Computed values

Formula; Space group; Functional; Bulk modulus [GPa]; expt.
In2NbTi2N2; R3m, rhombohedral; r2SCAN meta-GGA; 154; -
delafossite CuFeO2; R-3m; r2SCAN meta-GGA; 160; bulk modulus 148 GPa (powder, high-pressure X-ray diffraction)
VTi2N3; C2/m, monoclinic; r2SCAN meta-GGA; 278; -
protactinium diphosphide; P4/nmm, tetragonal; r2SCAN meta-GGA; 129; -
TaTi2O2N; C2/m, monoclinic; r2SCAN meta-GGA; 231; -
Ti15Gd15NaPO48; P1, triclinic; r²SCAN+U; 171; -
La2Ir2In; P4/mbm; r2SCAN meta-GGA; 88; -
SnSr3I2; Immm, orthorhombic; r²SCAN+rVV10; 23; -
Li2Mg5BeIn2Te10; P1; r²SCAN+rVV10; 35; -
Bi2AuPd3Sb6; R-3, rhombohedral; r2SCAN meta-GGA; 88; -
Ni(HCO2)2·2H2O; P21/c; r²SCAN+U; 36; -
sodium disilicate; I4/m, tetragonal; r2SCAN meta-GGA; 48; -